Calculated properties

When Ta2CSi in Pmm2, #25 is calculated with SCAN, the formation energy from the elements is -0.1 eV/atom.
When GeSi3 in P3m1 is calculated with PET-OMAD-S (machine-learned potential) (remark: without LO-TO splitting), the maximum zone-center phonon frequency (no LO-TO splitting) is 487 1/cm. Experimentally, Si0.75Ge0.25 (diamond-type random alloy, Fd-3m) has a highest zone-centre phonon of 502 cm⁻¹ (film, 300 K, Raman scattering).
When L12 ScGa3 in Pm-3m (-1.5% biaxial strain in the (111) plane) is calculated with DFT-PBEsol, the lattice constant a is 4.028 Å, the theoretical density is 6.461 g/cm^3, the mean nearest-neighbour (NN) spacing is 2.822 Å, the shortest Sc nearest-neighbour distance is 2.822 Å, the first-shell Sc bond distance (max.) is 2.874 Å and the strain perpendicular to the (111) plane is 1.213 %. Experimentally, unstrained ScGa3 (cubic AuCu3-type, Pm-3m) has a = 4.092 Å (powder X-ray diffraction).
We ran DFT-PBEsol on beta-lead difluoride (remark: without LO-TO splitting) and found that its maximum zone-center phonon frequency (no LO-TO splitting) is 251 1/cm. When PbF2 (Fm-3m) is measured, the highest zone-centre phonon is 257 cm⁻¹ (300 K, Raman scattering).
When SrAl2 in Fd-3m (on the lattice of SrRh2) is calculated with PW91+SOC, the density of states N(E) averaged over approximately E_F ± 0.2 eV is 0.457 states/eV per atom.
We ran DFT (LDA) on magnesium monoxide (MgO) and found that its bulk modulus B_0 is 172 GPa. Measurements on MgO (Fm-3m) find a bulk modulus of 163 GPa (periclase).
When Al5Cu in P2/m, #10 is calculated with MACE-MPA-0 (machine-learned potential) (remark: without LO-TO splitting), the maximum zone-center phonon frequency (no LO-TO splitting) is 300 1/cm.
When AlBN2 in P3m1 (+1.2% biaxial strain in the (10-10) plane) is calculated with hybrid DFT (HSE06), the calculated bandgap is 5.3 eV.